Benchmark for CS2 (Cmce)

Density
- calculated, r2SCAN+rVV10: 1.67 g/cm³
- calculated, HSE06+D3: 1.428 g/cm³
- calculated, rev-vdW-DF2: 1.65 g/cm³
- calculated, r2SCAN+D4: 1.62 g/cm³
- lab: 1.554 g/cm³

Highest zone-center phonon (calculated without LO-TO splitting)
- calculated, HSE06+D3: 1594 cm⁻¹
- calculated, BEEF-vdW: 1537 cm⁻¹
- calculated, rVV10: 1508 cm⁻¹
- calculated, rev-vdW-DF2: 1523 cm⁻¹
- calculated, r2SCAN+D3(BJ): 1576 cm⁻¹
- lab: 1530 cm⁻¹ (ATR infrared)